{"formula": "orthorhombic Ge5Si", "sg": "#44", "case": "(001) in-plane biaxial strain of +1%, no out-of-plane cell relaxation", "xc": "SevenNet-0 (machine-learned potential)", "remark": "without LO-TO splitting", "highest zone-center phonon frequency [cm⁻¹]": 302}
{"formula": "tetragonal Hf2CaBaO6", "sg": "#121", "xc": "r²SCAN+D3(BJ)-ATM", "volume [Å³ per atom]": 13.6}
{"formula": "tetragonal PbZrBa2O6", "sg": "#123", "xc": "PBE", "remark": "doubtful: it includes the strain energy of another functional's geometry", "formation energy [eV per atom]": -2.47}
{"formula": "hexagonal Co2Si (dicobalt silicide)", "sg": "#194", "case": "under 6 GPa pressure", "xc": "r2SCAN", "lattice constant a [Å]": 3.826, "lattice constant c [Å]": 4.789, "density [g/cm³]": 7.985, "mean distance to the nearest neighbour [Å]": 2.271, "mean distance from the Co site to its first shell of neighbours [Å]": 2.457, "observed": "Co2Si (C37, Pnma) at ambient pressure: density = 7.28 g/cm³"}
{"formula": "tetragonal Ga2PdLi", "sg": "#123", "case": "P4/mmm ordering, 33% unlike pairs", "xc": "r2SCAN", "volume [Å³ per atom]": 14.4, "observed": "Ga2PdLi (Fm-3m): volume = 13.87 Å³/atom (diffraction)"}
{"formula": "orthorhombic PdCoSbAs", "sg": "#25", "case": "(001) in-plane biaxial strain of -1.2%", "xc": "PBEsol", "volume [Å³ per atom]": 16.5}
{"formula": "GaInSSe", "case": "sheet, biaxially strained in plane by -1%", "xc": "HSE06@PBE", "ionization potential [eV]": 6.25}
{"formula": "tetragonal Co2SSe", "sg": "#115", "xc": "PBEsol", "theoretical band gap [eV]": 0.00}
{"formula": "monoclinic Al2GaIn2Sb5", "sg": "#8", "xc": "PBEsol", "formation energy [eV per atom]": -0.09}
{"formula": "cubic Rh (elemental rhodium)", "sg": "#225", "xc": "CHGNet 0.3.0 (machine-learned potential)", "longitudinal speed of sound in a polycrystal [km/s]": 5.012, "transverse speed of sound in a polycrystal [km/s]": 2.159, "elastic Debye temperature [K]": 299.7, "observed": "longitudinal speed of sound = 6 km/s, transverse speed of sound = 3.64 km/s (polycrystal), Debye temperature = 478 K (from the low-temperature heat capacity, on a sample of 99.98% purity)"}
{"formula": "monoclinic Hg4S3Te", "sg": "#8", "xc": "PBE", "shear modulus (Hill average) [GPa]": 13.05, "Young's modulus (Hill average) [GPa]": 35.51, "Poisson's ratio (Hill average)": 0.361, "longitudinal speed of sound in a polycrystal [km/s]": 2.882, "transverse speed of sound in a polycrystal [km/s]": 1.345, "elastic Debye temperature [K]": 145.9}
{"formula": "hexagonal AgLaO2", "sg": "#187", "case": "(0001) in-plane biaxial strain of -3%", "xc": "PW91", "density of states at the Fermi level [states/eV per atom]": 0.026}
{"formula": "rhombohedral AuSbAsBr", "sg": "#160", "xc": "PBE+D3(BJ)", "volume [Å³ per atom]": 29.2}
{"formula": "LiNbS3", "sg": "R3c", "case": "-1.5% biaxial strain in the (0001) plane", "xc": "r²SCAN+D3(BJ)-ATM", "mean electron effective mass [electron masses]": 0.78}
{"formula": "trigonal AlGa2As3", "sg": "#156", "case": "(0001) in-plane biaxial strain of +1.6%", "xc": "PBEsol", "lattice constant a [Å]": 4.087, "lattice constant c [Å]": 9.770, "density [g/cm³]": 4.596, "mean distance to the nearest neighbour [Å]": 2.466, "shortest distance from Ga to its first shell of neighbours [Å]": 2.463, "longest distance from Ga to its first shell of neighbours [Å]": 2.492}
{"formula": "tetragonal GaAlAs2", "sg": "#115", "case": "(001) in-plane biaxial strain of +0.8%", "xc": "PBEsol", "remark": "without LO-TO splitting", "highest zone-center phonon frequency [cm⁻¹]": 379}
{"formula": "trigonal CdSiCS", "sg": "#156", "case": "uniaxially strained by -1.5% along [0001]", "xc": "PBE", "volume [Å³ per atom]": 15.8}
{"formula": "monoclinic MnCd2Te3", "sg": "#8", "xc": "PBEsol", "net magnetic moment [μB per atom]": 0.00}
{"formula": "cubic Mn2Rb2O3", "sg": "#199", "xc": "PBE+U", "net magnetic moment [μB per atom]": 0.00}
{"formula": "trigonal MnAu2ScO4", "sg": "#164", "xc": "r2SCAN", "net magnetic moment [μB per atom]": 0.50}
{"formula": "monoclinic Ni2Cs6O5", "sg": "#12", "xc": "r2SCAN", "largest spin moment on one atom [μB]": 1.410}
{"formula": "monoclinic AlIn3N2As2", "sg": "#5", "xc": "r2SCAN", "mean distance from the N site to its 4 nearest neighbours [Å]": 2.138}
{"formula": "FePt2Ni", "sg": "Cmmm", "xc": "PBE", "density of states within about 0.4 eV of the Fermi level [states/eV per atom]": 1.123, "largest spin moment on one atom [μB]": 3.031}
{"formula": "Ni4N", "sg": "P-43m", "case": "-1% biaxial strain in the (001) plane", "xc": "LAK", "theoretical band gap [eV]": 0.00}